First-principles data

r²SCAN run on CrCaO4 in #141 finished: bulk elastic modulus = 80 GPa; vs measured: bulk modulus = 103.7 GPa (powder, energy-dispersive X-ray diffraction in a diamond anvil cell)
r2SCAN+rVV10 run on AuSb in #194 finished: bulk elastic modulus = 101 GPa
r²SCAN run on Ni8Sc3Ca in #160 finished: bulk elastic modulus = 140 GPa
r²SCAN run on Hg4Na3Rb in #51 finished: bulk elastic modulus = 15 GPa
r²SCAN run on Co12GdB6 in #166 finished: bulk elastic modulus = 217 GPa
r2SCAN+rVV10 run on Ba3Sb2S7 in #15 finished: bulk elastic modulus = 29 GPa
r²SCAN run on PtCuO2 in #47 finished: bulk elastic modulus = 186 GPa
r²SCAN run on MoSmO4F in #14 finished: bulk elastic modulus = 85 GPa
r²SCAN run on SnTi2PbO6 in #38 finished: bulk elastic modulus = 75 GPa
r2SCAN+U run on V6Mg11O26 in #2 finished: bulk elastic modulus = 89 GPa
r²SCAN run on Cs5Te3 in #87 finished: bulk elastic modulus = 13 GPa
r²SCAN run on GaNiCa2O5 in #46 finished: bulk elastic modulus = 142 GPa
r²SCAN run on MgSc2Te4 in Fd-3m finished: bulk elastic modulus = 47 GPa
r2SCAN+rVV10 run on RbHfSe2 in P-3m1 finished: bulk elastic modulus = 52 GPa
r²SCAN run on RhMg3La in #11 finished: bulk elastic modulus = 48 GPa
r2SCAN+U run on natisite-type VLi2SiO5 finished: bulk elastic modulus = 114 GPa; vs measured: bulk modulus = 99 GPa (single crystal, 295 K, high-pressure single-crystal XRD to 8.5 GPa)
r2SCAN+U+rVV10 run on TiSc2O5 in #63 finished: bulk elastic modulus = 180 GPa
r2SCAN+rVV10 run on La4Te3S in R-3m finished: bulk elastic modulus = 65 GPa
r2SCAN+rVV10 run on CoTa4As in #125 finished: bulk elastic modulus = 227 GPa
r²SCAN run on TaGa3Ca3Si2O14 in #150 finished: bulk elastic modulus = 113 GPa
r2SCAN+rVV10 run on CuGe2As3 in #9 finished: bulk elastic modulus = 75 GPa
r²SCAN run on Ir2Ru in #164 finished: bulk elastic modulus = 365 GPa
r2SCAN+rVV10 run on BiSnZnAs in #160 finished: bulk elastic modulus = 50 GPa
r²SCAN run on TiTa2C3 in Immm finished: bulk elastic modulus = 315 GPa
r²SCAN run on NdSeF in #129 finished: bulk elastic modulus = 95 GPa
r²SCAN run on MgPd2Si in Cmcm finished: bulk elastic modulus = 120 GPa
r2SCAN+rVV10 run on Cu2GeTeS2 in #9 finished: bulk elastic modulus = 73 GPa
r²SCAN run on Lu2Mn2O7 in Fd-3m finished: bulk elastic modulus = 221 GPa
r²SCAN run on GaMn7N2 in #123 finished: bulk elastic modulus = 121 GPa
r2SCAN+rVV10 run on Ba3As2O8 in #166 finished: bulk elastic modulus = 84 GPa
r²SCAN run on SnGaAu in #129 finished: bulk elastic modulus = 79 GPa
r²SCAN run on Ti2V2Ni in I4/mmm finished: bulk elastic modulus = 166 GPa